Formula  Symmetry  Case  lab value  Functional  Remark  Result
InGaNb₂S₄Se₄  -  nanosheet  -  PW91  doubtful  ionisation energy 5.57 eV
Nb₃Mo₃PtAl  #25  ε_[100] = -1%, uniaxial  -  DFT-PBEsol  -  volume 15.8 Å3/atom
YSeH  #187  ε_[112̄0] = +1.2%, uniaxial  -  DFT (LDA)  -  strain-induced change in total energy 1.149 meV atom⁻¹; σ (uniaxial, tension positive) 2.014 GPa
ordered InP₀.₂₅As₀.₇₅  #25  under biaxial strain of -2.4% in the (001) plane  -  PET-MAD-S 1.6 (machine-learned potential)  -  volume 27.1 Å3/atom
YSc₄GaN₆  #99  -  -  DFT-PBEsol  -  density 5.043 g/cm³; mean distance to the closest neighbouring atom 2.156 Å; lattice parameter along the a axis 3.189 Å; length of lattice vector c 13.68 Å; ⟨d_NN⟩ (Ga site, 5-fold coordination) 2.212 Å
Ga₃PAs₂  #156  lattice parameters set to In₃PAs₂ values  -  GFN1-xTB (tight binding)  -  bulk elastic modulus 27 GPa
lutetium orthoniobate  #65  -  -  DFT (r2SCAN)  -  E_f -3.34 eV/atom
Ga₆AsSb₅  #8  -  -  DFT-PBEsol  -  volume 27.6 Å3/atom
TiTaC₂  #166  -  -  DFT-PBEsol  -  lattice parameter along the a axis 3.097 Å; length of lattice vector c 15.12 Å; density 10.03 g/cm³; mean distance to the closest neighbouring atom 2.181 Å
Hf₂SiN₄  #9  -  -  AM05  -  m_h* (harmonic average over directions) 2.059 m₀
zinc monosulfide  #186  -  ZnS (F-43m): electron mass = 0.2 m_e (infrared cyclotron resonance in pulsed fields)  DFT-PBEsol  -  m_e* 0.17 m₀
SrPb2Zr2Nb2O12  R-3m  -  -  SevenNet-0+D3(BJ) (machine-learned potential)  -  min. optical phonon freq. at Γ (imag. as negative) -146.9 1/cm